[rSCAN] Sr2HfSnO6 (space group P4/mmm) (remark: doubtful: it includes the strain energy of another functional's geometry): enthalpy of formation = -3.05 eV atom⁻¹
[LDA] rocksalt vanadium(IV) carbide (space group Fm-3m): enthalpy of formation = -0.52 eV atom⁻¹ [observed: formation enthalpy = -100.9 kJ/mol (298 K)]
[r2SCAN] AlHf2TaO8 (space group I-4): enthalpy of formation = -3.53 eV atom⁻¹
[SevenNet-l3i5+D3(BJ) (machine-learned potential)] La5AlO9 (space group R3): enthalpy of formation = -3.41 eV atom⁻¹
[PBE] Sr2TiCrO6 (space group P4/mmm): enthalpy of formation = -2.78 eV atom⁻¹
[LDA] HgCdSeTe (space group R3m): enthalpy of formation = -0.21 eV atom⁻¹
[PBEsol] proustite silver orthothioarsenite: enthalpy of formation = -0.09 eV atom⁻¹ [observed: formation enthalpy = -111 kJ/mol, or -0.165 eV per atom (by high-temperature calorimetry)]
[PBE+U] Na4CrF7 (space group F-43m): enthalpy of formation = -2.92 eV atom⁻¹
[PBEsol] KTiZr2O6 (space group Amm2) (remark: doubtful): enthalpy of formation = -2.89 eV atom⁻¹
[r2SCAN] Sn11Si (space group Cm): enthalpy of formation = 0.04 eV atom⁻¹
[MACE-MPA-0 (machine-learned potential)] Pb3HfZrNbO9 (space group P3m1): enthalpy of formation = -2.48 eV atom⁻¹
[vdW-DF-cx] PbZrO3 (space group Amm2): enthalpy of formation = -2.71 eV atom⁻¹
[optB86b-vdW] YScInN3 (space group I4mm) (remark: doubtful: it includes the strain energy of another functional's geometry): enthalpy of formation = -1.28 eV atom⁻¹
[SevenNet-0 (machine-learned potential)] Zn6S5Se (space group P3m1): enthalpy of formation = -0.79 eV atom⁻¹
[PBE] TaW2CN2 (space group Amm2): enthalpy of formation = -0.50 eV atom⁻¹
[MACE-MPA-0 (machine-learned potential)] LuVIn (space group Fmm2): enthalpy of formation = 0.07 eV atom⁻¹
[PBEsol] AgMg2GaS4 (space group Pmn21): enthalpy of formation = -0.97 eV atom⁻¹
[PBE+U] Ba3MnGaO6 (space group R-3c): enthalpy of formation = -2.59 eV atom⁻¹
[PBEsol] HfSiC2 (space group P3m1): enthalpy of formation = -0.09 eV atom⁻¹
[LDA] K8GaNbO8 (space group C2/m) (remark: doubtful: it includes the strain energy of another functional's geometry): enthalpy of formation = -1.68 eV atom⁻¹
[PET-MAD-S 1.6 (machine-learned potential)] ZnCl2 (zinc(II) chloride) (space group Pnnm): enthalpy of formation = -1.31 eV atom⁻¹ [observed: ZnCl2 (Pna21): formation enthalpy = -415.1 kJ/mol (at 298 K)]
[PBE] Ca2NCl (calcium nitride chloride) (space group P-3m1): enthalpy of formation = -1.51 eV atom⁻¹
[PBE] Nd2CuO4-type La2PdO4 (remark: doubtful: it includes the strain energy of another functional's geometry): enthalpy of formation = -2.35 eV atom⁻¹
[PBE] VNbO4 (space group P-421m): enthalpy of formation = -2.51 eV atom⁻¹
[SevenNet-0 (machine-learned potential)] Rb2IBr (space group P4/mmm): enthalpy of formation = -1.70 eV atom⁻¹
[PBEsol] CuGaSe2 (CGSe) (space group P4/mmm): enthalpy of formation = -0.26 eV atom⁻¹ [observed: CuGaSe2 (I-42d): formation enthalpy = -0.8203 eV/atom]
[PBEsol] LaYB6C6 (space group R3m): enthalpy of formation = -0.08 eV atom⁻¹
[MS2] BaZn2CTe (space group P3m1) (remark: doubtful: it includes the strain energy of another functional's geometry): enthalpy of formation = 0.00 eV atom⁻¹
[PBE] Mg2CdZn2O5 (space group R3m): enthalpy of formation = -1.80 eV atom⁻¹
[RPBE] Sr2TiSnO6 (space group P4/mmm) (remark: doubtful: it includes the strain energy of another functional's geometry): enthalpy of formation = -2.45 eV atom⁻¹
[LDA] SnC (tin monocarbide) (space group P63/mmc): enthalpy of formation = 1.42 eV atom⁻¹
[PET-OMat-S (machine-learned potential)] Ni2Pd4Ge2Si (space group Pm): enthalpy of formation = -0.48 eV atom⁻¹